Calculated properties

LuCoB$_2$ (No. 62)
functional: GGA-PBE
volume per atom: 10.9 Å^3/atom

barium orthotitanate (No. 63)
functional: r²SCAN
volume per atom: 15.4 Å^3/atom
lab value: Ba2TiO4 (P21/c): volume 17.65 Å³/atom (diffraction)

Zn$_4$Fe$_4$N$_7$ (No. 216)
functional: r²SCAN
volume per atom: 12.2 Å^3/atom

InAlTe$_3$ (No. 9)
functional: r2SCAN+rVV10
volume per atom: 33.9 Å^3/atom

GaRhI6 (Fdd2)
functional: r2SCAN+D4
volume per atom: 34.4 Å^3/atom

CaGeN$_2$ (No. 166)
functional: GGA-PBE
volume per atom: 11.6 Å^3/atom

Pb$_2$MnHfO$_6$ (No. 225)
functional: r²SCAN
volume per atom: 12.5 Å^3/atom

cesium tetrachloroaurate (No. 15)
functional: r2SCAN+rVV10
volume per atom: 30.1 Å^3/atom

Na$_2$CdTe (No. 225)
functional: r2SCAN+rVV10
volume per atom: 27.2 Å^3/atom

double perovskite Cs$_2$AgInF$_6$
functional: PBE0
volume per atom: 19.1 Å^3/atom

KReI6 (P-1)
functional: r2SCAN+rVV10
volume per atom: 37.6 Å^3/atom

AgHgTeI (No. 51)
functional: r2SCAN+rVV10
volume per atom: 33.7 Å^3/atom

Mn$_2$CoGa (No. 91)
functional: r²SCAN
volume per atom: 13.1 Å^3/atom

Li$_5$NiO$_4$ (No. 41)
functional: r²SCAN
volume per atom: 9.4 Å^3/atom

La$_4$O$_4$Se$_3$ (No. 44), non-spin-polarized
functional: r2SCAN+rVV10
volume per atom: 21.0 Å^3/atom
lab value: La4O4Se3 (Amm2): volume 21.19 Å³/atom (diffraction)

Ni$_2$PdSe$_3$ (No. 193)
functional: r²SCAN
volume per atom: 16.8 Å^3/atom